crystal  symmetry  case  theory  remark  result  experiment
triclinic ordered AgGeSiAs2.5P0.5  P1  -  optB86b-vdW  -  N(E) within ~0.4 eV of EF 0.189 states/eV per atom  -
Ru3ZnSiGe  I4/mmm  -  r2SCAN meta-GGA  -  N(E) within ~0.4 eV of EF 0.581 states/eV per atom  -
triclinic AgSeO4  P-1  on the lattice of AgSO4  AM05  -  N(E) within ~0.4 eV of EF 0.347 states/eV per atom  -
Ta  Im-3m  -  GGA-PBEsol  -  N(E) within ~0.4 eV of EF 1.327 states/eV per atom; Drude plasma energy ħω_p averaged over directions 9.091 eV; ρ0λ averaged over transport directions 4.126 10⁻¹⁶ Ω m²  plasma energy 7.2 eV (295 K, Drude fit)
trigonal Mo3SnS6Se2  P3m1  -  SOGGA  -  N(E) within ~0.4 eV of EF 0.080 states/eV per atom  -
tetragonal Mn2CoNi  I-4m2  -  r2SCAN meta-GGA  doubtful: it relaxed to a cell whose proportions differ from the given one's by over 8%  N(E) within ~0.4 eV of EF 0.774 states/eV per atom; spin polarization near EF -42.36 %; max. atomic spin moment ms 3.666 Bohr magnetons  -
monoclinic Ni3Ag  C2/m  -  optB88-vdW  -  N(E) within ~0.4 eV of EF 1.343 states/eV per atom; spin polarization near EF -58.88 %; max. atomic spin moment ms 0.655 Bohr magnetons  -
CaZn  P4/mmm  on the lattice of EuZn  PBEsol+SOC  -  N(E) within ~0.4 eV of EF 0.679 states/eV per atom  -